DFT results

* ZrNb2CN2 [I4/mmm, No. 139]: DFT-PBEsol bulk modulus 294 GPa
* bct elemental tin [I4/mmm, No. 139]: DFT-PBE bulk modulus 46 GPa; vs measured: bulk modulus = 56.65 GPa (body-centered tetragonal, high-pressure phase, extrapolated to zero pressure, diamond anvil XRD)
* InAlN2 [R-3m, No. 166], (0001)-plane biaxial strain: +2%: DFT-PBEsol bulk modulus 186 GPa
* LaRu3B2 [P6/mmm]: PET-OMAD-S (machine-learned potential) bulk modulus 212 GPa
* HfScB4 [Pmmm, No. 47]: PET-OMAD-S (machine-learned potential) bulk modulus 204 GPa
* CsCl-type ScPt: DFT-PBEsol bulk modulus 151 GPa
* CuAl3 [Pm-3m, No. 221]: PET-OMAD-S (machine-learned potential) bulk modulus 85 GPa
* InAl3P4 [R3m]: DFT-PBEsol bulk modulus 81 GPa
* MgZn2O3 [I-4m2, No. 119], uniaxial [001] strain of +4.5%: DFT-PBEsol bulk modulus 133 GPa
* KMgH3 [Pm-3m], -0.75% uniaxial strain along [111]: DFT-PBEsol bulk modulus 38 GPa
* AgCu2Al [P-3m1, No. 164]: DFT-r2SCAN bulk modulus 125 GPa
* half-Heusler TaCoSn [F-43m, No. 216]: PET-OMat-S (machine-learned potential) bulk modulus 166 GPa
* Ti2TaNbC4 [P4/mmm, No. 123]: DFT-r2SCAN bulk modulus 297 GPa
* NbMo2CN2 [P-6m2, No. 187]: DFT-PBEsol bulk modulus 366 GPa
* CrW [Pm-3m, No. 221]: PET-OMAD-S (machine-learned potential) bulk modulus 274 GPa
* hexagonal Li3P [P63/mmc]: DFT-PBEsol bulk modulus 41 GPa; vs measured: bulk modulus = 30 GPa (hexagonal Na3As-type, powder, 300 K, XRD pressure-volume data)
* AlB2P2As [I-4m2, No. 119]: WC bulk modulus 124 GPa
* antifluorite dirubidium oxide: DFT-PBE bulk modulus 23 GPa
* beryllium molybdate [F-43m, No. 216]: DFT-PBEsol bulk modulus 85 GPa
* TiAgAl2 [P4/mmm, No. 123]: PET-MAD-S 1.6 (machine-learned potential) bulk modulus 90 GPa
* cubic potassium trifluorozincate: DFT-PBEsol bulk modulus 82 GPa; vs measured: bulk modulus = 79.97 GPa (perovskite, 295 K, adiabatic, ultrasonic pulse)
* alpha-germanium monotelluride, under 3 GPa pressure: DFT-PBEsol bulk modulus 61 GPa; vs measured: GeTe (R3m) at ambient pressure: bulk modulus = 36.7 GPa (resonant ultrasound spectroscopy at room temperature)
* AlB2-type niobium diboride: PET-OMAD-S (machine-learned potential) bulk modulus 253 GPa
* B2 IrAl [Pm-3m, No. 221]: DFT-PBEsol bulk modulus 248 GPa